Calculated properties

| Formula | Space group | System | Method | Average volume per atom [Å³ per atom] | experimental value |
|---|---|---|---|---|---|
| BaC₂MgO₆ | R-3 | - | r2SCAN | 12 | BaC2MgO6 (R32): volume = 12.21 Å³/atom (diffraction) |
| BGaIn₂P₃Sb | Pmm2 | - | r2SCAN | 22 | - |
| BeCdO₂ | I-42d | at 3 GPa | PET-MAD-S 1.6 (machine-learned potential) | 10 | - |
| AgZn2AlSe4 | I-42m | - | LDA | 22 | - |
| HfNi₆Sn | P4/mmm | - | PBEsol | 12 | - |
| CaMg₃Se₄ | Cm | at 2 GPa | r2SCAN | 25 | - |
| FNS | P-42₁c | at 1 GPa | r2SCAN+rVV10 | 13 | - |
| AlAsCa₄ | P4/mmm | - | PET-OMat-S (machine-learned potential) | 32 | - |
| Ge₂Na₅ | R-3m | - | HSE06 | 24 | - |
| BaScGeF | P4/nmm | - | SevenNet-0 (machine-learned potential) | 25 | - |
| CS₂Y₄ | Cmmm | - | r2SCAN | 23 | - |
| Mo₂S₅SeSn | Cm | -2% biaxial strain in the (001) plane | r2SCAN+rVV10 | 20 | - |
| ordered W₀.₅Mo₀.₅Ge₂ | P4/mmm | - | PBEsol | 15 | - |
| N₅Nb₂TaV₂ | P3m1 | - | PBEsol | 10 | - |
| ordered CuBr₀.₅I₀.₅ | P4₂cm | - | MACE-MPA-0+D3(BJ) (machine-learned potential) | 27 | - |
| IrPt₂V₃ | C2/m | - | OFR2 | 14 | - |
| AuIn2SbTe2 | I-4m2 | - | HSE06 | 34 | - |
| NiTi₂Zr | P4/mmm | - | r2SCAN | 17 | - |
| hexagonal Li3P | P63/mmc | - | PBEsol | 14 | volume = 14.63 Å³/atom (167 K, diffraction) |
| MgInBr2Cl | P4/mmm | - | LAK | 29 | - |
| BaMg2Ag2 | I4/mmm | - | PET-MAD-S 1.6 (machine-learned potential) | 26 | - |
| Cu₂Sn | P4/nmm | - | r2SCAN+SOC | 16 | - |
| Cu₄LiZr | F-43m | - | HSE06 | 14 | - |
| AgAlSe₄Si | I-4 | - | PET-OMAD-S (machine-learned potential) | 24 | - |
| Al₂Lu₆O | Fm-3m | - | PBEsol | 21 | - |
| Cu₂Ti₃ | I4/mmm | - | HSE12s+SOC | 15 | - |
| B4 zinc(II) oxide | - | +0.8% biaxial strain in the (10-10) plane | r2SCAN | 12 | unstrained ZnO (P63mc): volume = 11.80 Å³/atom (diffraction) |
| NbNi₅ | F-43m | - | r2SCAN+rVV10 | 12 | - |
| V6RhSi | Pm-3 | - | rSCAN | 13 | - |
| F₂HNa₃ | Immm | +0.8% uniaxial strain along [001] | r2SCAN | 13 | - |
| FeGaGe | P4/nmm | - | HSE06 | 14 | - |
| BeGePAs | I212121 | - | PBEsol | 18 | - |